DFT results

tetragonal Ni2CuSn [I-4m2]; HSE; calculated band gap: 0.00 eV
rhombohedral SrTiF6 [R-3m], -0.75% biaxial strain in the (0001) plane; GGA-PBEsol; lowest optical phonon at the zone centre (negative if imaginary): -39.76 cm⁻¹; mean electronic relative permittivity: 2.691; long-wavelength refractive index (mean over directions): 1.641; birefringence (extraordinary less ordinary index): 0.042
monoclinic Al4Si3GeP4 [Cm]; AK13; hole mass (harmonic mean over directions): 0.345 m_e
tetragonal Hg5Zn2Se7 [I-4m2]; SG4; volume: 27.0 Å³/atom
tetragonal CuTiGe [I4/mmm]; HSE; formation energy: -0.49 eV/atom
orthorhombic Zn4Al [Cmmm]; r2SCAN+D4+SOC; volume: 16.0 Å³/atom
orthorhombic tridymite (SiO2) [C222_1], -1% biaxial strain in the (001) plane; r²SCAN (remark: without LO-TO splitting); highest zone-center phonon frequency: 1260 cm-1; vs observed: unstrained SiO2 (P42/mnm): highest zone-centre phonon = 966.2 cm⁻¹ (Raman)
monoclinic Cs4Si2As3P [Cm]; r2SCAN+D4 (remark: doubtful: it includes the strain energy of another functional's geometry); formation energy: -0.60 eV/atom